At the r²SCAN with independent particles and HSE06's gap, at long wavelengths level, NbTiSbO$_{6}$ [P2$_{1}$/c] shows a long-wavelength birefringence in the independent-particle approximation of 0.173 and an independent-particle refractive index in the long-wavelength limit of 2.48.

According to r²SCAN with independent particles and HSE06's gap, at long wavelengths, LuAgS2 [Pnma] has a long-wavelength birefringence in the independent-particle approximation of 0.082 and an independent-particle refractive index in the long-wavelength limit of 2.51.

At the r²SCAN+rVV10 with independent particles and HSE06's gap, at long wavelengths level, InZnAsTe [Pmn2$_{1}$] shows a long-wavelength birefringence in the independent-particle approximation of 0.016 and an independent-particle refractive index in the long-wavelength limit of 3.05.

According to r²SCAN with independent particles and HSE06's gap, at long wavelengths, LiCa3NbN4 [P-1] has a long-wavelength birefringence in the independent-particle approximation of 0.120 and an independent-particle refractive index in the long-wavelength limit of 2.31.

According to r²SCAN with independent particles and r²SCAN's gap, at long wavelengths, ordered Mg$_{0.5}$Cd$_{0.5}$SnP$_{2}$ [Pc] has a long-wavelength birefringence in the independent-particle approximation of 0.041 and an independent-particle refractive index in the long-wavelength limit of 3.06.

According to r²SCAN with independent particles and HSE06's gap, at long wavelengths, SnHg$_{3}$F$_{6}$ [Pa$\bar{3}$] has a long-wavelength birefringence in the independent-particle approximation of 0.000.

According to r²SCAN+rVV10 with independent particles and HSE06's gap, at long wavelengths, AsTeI [P3m1] has a long-wavelength birefringence in the independent-particle approximation of 0.484 and an independent-particle refractive index in the long-wavelength limit of 3.99.

At the r²SCAN+rVV10 with independent particles and HSE06's gap, at long wavelengths level, CdP2 [Pna21] shows a long-wavelength birefringence in the independent-particle approximation of 0.075 and an independent-particle refractive index in the long-wavelength limit of 2.90. In the lab, CdP2 (P43212) shows a refractive index of 3.281 (single crystal, at 632.8 nm, along c, 293 K).

At the r²SCAN with independent particles and HSE06's gap, at long wavelengths level, zinc oxide shows a long-wavelength birefringence in the independent-particle approximation of 0.010 and an independent-particle refractive index in the long-wavelength limit of 1.94. In experiments on ZnO (P63mc), the size of the birefringence is 0.016 (hexagonal, at 589 nm) and the refractive index is 2.01 (approximate).

According to r²SCAN+rVV10 with independent particles and HSE06's gap, at long wavelengths, Sn$_{2}$Cs$_{2}$S$_{5}$ [P$\bar{4}$3m] has a long-wavelength birefringence in the independent-particle approximation of 0.000 and an independent-particle refractive index in the long-wavelength limit of 1.95.

According to r²SCAN with independent particles and HSE06's gap, at long wavelengths, Ta$_{2}$TiO$_{7}$ [Cm] has a long-wavelength birefringence in the independent-particle approximation of 0.056 and an independent-particle refractive index in the long-wavelength limit of 2.10. Experiment gives Ta2TiO7 (alloy, C2/m) a refractive index of 2.29 (at 589 nm, spectroscopic ellipsometry).

According to r²SCAN with independent particles and HSE06's gap, at long wavelengths, Al$_{2}$K$_{2}$Sb$_{2}$O$_{7}$ [P$\bar{3}$m1] has a long-wavelength birefringence in the independent-particle approximation of 0.060 and an independent-particle refractive index in the long-wavelength limit of 1.76.

At the r²SCAN with independent particles and HSE06's gap, at long wavelengths level, cesium trifluoride [Pa$\bar{3}$] shows a long-wavelength birefringence in the independent-particle approximation of 0.000 and an independent-particle refractive index in the long-wavelength limit of 1.61.

At the r²SCAN with independent particles and HSE06's gap, at long wavelengths level, BaSbS$_{3}$ [P2$_{1}$/c] shows a long-wavelength birefringence in the independent-particle approximation of 0.059 and an independent-particle refractive index in the long-wavelength limit of 2.30.

According to r²SCAN with independent particles and HSE06's gap, at long wavelengths, Zn6Ge3Se5S7 [P1] has a long-wavelength birefringence in the independent-particle approximation of 0.027 and an independent-particle refractive index in the long-wavelength limit of 2.49.

At the r²SCAN+rVV10 with independent particles and HSE06's gap, at long wavelengths level, K2BaSnTe4 [I-42m] shows a long-wavelength birefringence in the independent-particle approximation of 0.045 and an independent-particle refractive index in the long-wavelength limit of 2.55.